Simulation summary

When Zr$_3$Pd$_4$Si$_4$ (Immm, #71) is calculated with DFT-r2SCAN, the lattice constant a is 3.990 Å, the lattice constant b is 6.781 Å, the lattice constant c is 13.12 Å, the density is 7.591 g/cm³ and the mean distance to the nearest neighbour is 2.537 Å.
We ran PET-OMat-S (machine-learned potential) on ReFe2Si (Fm-3m) and found that its volume is 12.0 Å³/atom.
When CsAcS$_2$ (P6$_3$/mmc, #194) is calculated with DFT-r2SCAN, the bulk modulus is 36 GPa.
We ran DFT-r2SCAN on orthorhombic Cu2GeSe3 (Imm2) (+1.5% uniaxial strain along [010]) and found that its lattice constant a is 3.987 Å, its lattice constant b is 11.90 Å, its lattice constant c is 5.491 Å, its density is 5.566 g/cm³, its mean distance to the nearest neighbour is 2.392 Å and its shortest distance from Ge to its first shell of neighbours is 2.383 Å. When Cu2GeSe3 (Imm2) is measured, a = 5.589, c = 5.485 Å (298 K, on the paper's own axes). When unstrained Cu2GeSe3 (Imm2) is measured, the density is 5.65 g/cm³.
When CdZn$_3$O$_4$ (P$\bar{4}$m2, #115) (-0.75% biaxial strain parallel to (001)) is calculated with DFT-HSE06, the calculated band gap is 1.80 eV. When CdZn3O4 (alloy, P63mc) is measured, the band gap is 2.46 eV (film, near-band-edge luminescence).
We ran rSCAN on MgHgZn3Se5 (Imm2) and found that its electron effective mass is 0.12 m_e.
When YCoIr$_4$ (Cmmm, #65) (at 2.5 GPa) is calculated with DFT-r2SCAN, the lattice constant a is 5.305 Å, the lattice constant b is 8.684 Å, the lattice constant c is 4.217 Å, the density is 15.67 g/cm³, the mean distance to the nearest neighbour is 2.574 Å and the shortest distance from Co to its first shell of neighbours is 2.469 Å.
When MgBeMn2Te4 (Cm) (+1.5% uniaxial strain along [010]) is calculated with DFT-PBEsol (remark: doubtful), the hole mass (harmonic mean over directions) is 1.011 m_e.
We ran DFT-r2SCAN on NbTe$_4$ (niobium tetratelluride) (P4/mcc, #124) and found that its calculated band gap is 0.00 eV. Experiment gives it a band gap of 0 eV (metallic, no gap).
When Mg$_2$AlSbN$_4$ (Pmn2$_1$, #31) is calculated with DFT-HSE06, the lattice constant a is 6.483 Å, the lattice constant b is 5.838 Å, the lattice constant c is 5.276 Å, the density is 4.214 g/cm³, the mean distance to the nearest neighbour is 1.946 Å and the shortest distance from Mg to its first shell of neighbours is 2.056 Å.
We ran DFT-r2SCAN on HfZr3Ni2Ge2Si2 (Cm) (at 5 GPa) and found that its volume is 15.8 Å³/atom.
We ran HSE06+D3 on C$_2$H$_8$FN$_4$O$_4$P (Cc, #9) (uniaxially strained by -1.5% along [001]) and found that its lattice constant a is 6.577 Å, its lattice constant b is 6.997 Å, its lattice constant c is 16.09 Å, its density is 1.827 g/cm³, its mean distance to the nearest neighbour is 1.151 Å and its shortest distance from F to its first shell of neighbours is 1.572 Å. Measurements on C2H8FN4O4P (Cc) find a = 6.657, b = 6.995, c = 16.288 Å (single crystal, 119.8 K, single-crystal X-ray diffraction, on the paper's own axes).